Calculated properties

DFT (PBEsol) run on In5P2Sb3 (space group R3m, no. 160) finished: computed bandgap energy = 0.00 eV
DFT (PBEsol) run on LiBiTi2O6 (space group R3, no. 146) finished: computed bandgap energy = 2.65 eV
HSE06 hybrid DFT run on Sc3AlN4 (space group Pm) finished: computed bandgap energy = 2.16 eV
DFT-LDA run on Hf2ZrSe6 (space group P-3m1, no. 164), (0001) in-plane biaxial strain of -3% finished: computed bandgap energy = 0.00 eV
DFT-LDA run on Li5AgCl6 (space group C2/m, no. 12), (010) in-plane biaxial strain of -2% finished: computed bandgap energy = 3.60 eV
DFT-LDA run on MgZnO2 (space group C2/m, no. 12), -3.6% [100] uniaxial strain, lateral dimensions fixed finished: computed bandgap energy = 2.37 eV [measured: MgZnO2 (alloy, P63mc): band gap 4.5 eV (film)]
optB86b-vdW run on PdNi3Ge4 (space group Pm, no. 6), (010) plane strained biaxially by -2.4%, remaining dimensions unchanged finished: computed bandgap energy = 0.00 eV
MS2 run on Ti5NbC3N3 (space group Cm, no. 8), -0.8% strain applied along the [100] axis finished: computed bandgap energy = 0.00 eV